First-principles data

When Bi4As2Se3 in P-3m1 is calculated with vdW-DF3-opt2, the volume is 28.0 A^3/atom.
We ran DFT-r2SCAN on the (011) Au₂SiO₃ surface in P2₁2₁2₁ and found that its surface energy is 0.33 J/m^2.
We ran the study of adsorption in HSE06+D4 (starting from r2SCAN's structures) on the (102̄) Na₅GeAs₃ surface in P2₁/c (remark: at this coverage) and found that its ΔE_ads of H (HSE06-D4) is 0.68 eV and its ΔE_H* − ΔE_S* at the HSE06-D4 level is 1.69 eV.
We ran DFT-r2SCAN on the (11-1) surface of Rb3BAs2 in C2/c and found that its surface energy is 0.20 J/m^2.
We ran DFT-r2SCAN on Ba2MoN3 in Cmce and found that its E_form is -1.00 eV atom⁻¹.
We ran r2SCAN+rVV10 on Rb₂GeSe₃ in C2/m and found that its volume is 33.5 A^3/atom. Experiment gives Rb2GeSe3 (C2/m) a volume of 33.99 Å³/atom (diffraction).
When Cu2CdSiTe2S2 in Fmm2 is calculated with DFT-r2SCAN, the volume is 23.3 A^3/atom.
When SrPbGeO₄ in P2₁2₁2₁ is calculated with DFT-r2SCAN, the ion-clamped dielectric constant (r²SCAN) is 3.97.